Computed values

r2SCAN gives Na2TiCrSe4 (sodium titanium chromium selenide) in P2/m, no. 10 a softest optical mode frequency at q = 0 (negative if unstable) of 85.18 cm⁻¹.
PET-MAD-S 1.6 (machine-learned potential) gives Ta2NbSb in P42/mmc a softest optical mode frequency at q = 0 (negative if unstable) of 75.93 cm⁻¹.
PBEsol predicts that Nb2Ni3Co intermetallic in R-3m, no. 166 (at 2.5 GPa) (remark: without LO-TO splitting) has a highest phonon wavenumber at q = 0 (without LO–TO splitting) of 405 cm⁻¹.
PBEsol gives 3R-AgInO2 an a of 3.275 Å, a lattice parameter c of 18.83 Å, a crystal density of 7.253 g/cc, an avg. NN distance r_NN of 2.093 Å, a shortest bond length from In to its first coordination sphere of 2.174 Å and a longest In–X distance (X = first-shell neighbor) of 2.174 Å. Experimentally, AgInO2 (R-3m) has a = 3.276, c = 18.875 Å (3-layer polytype, powder X-ray diffraction).
HSE06 gives MnFePtGa in F-43m (on the lattice of MnFeNiGa) a magnetic moment of 1.7 μB per atom.
r2SCAN+D4 gives orthorhombic SiS2 a total-energy difference E − E_I-42d of -3.82 meV/atom.
GW (G₀W₀@PBE) gives ordered Si0.5Sn0.5 in I2_12_12_1, no. 24 a calculated bandgap of 0.6 eV.
SevenNet-l3i5 (machine-learned potential) predicts that Sr2PtH4 (strontium platinum hydride) in I4/mmm, no. 139 (-1% biaxial strain in the (001) plane) has a total energy per atom referenced to zero strain of 0.829 meV/atom and a mean in-plane normal stress in the tension-positive convention of -0.901 GPa.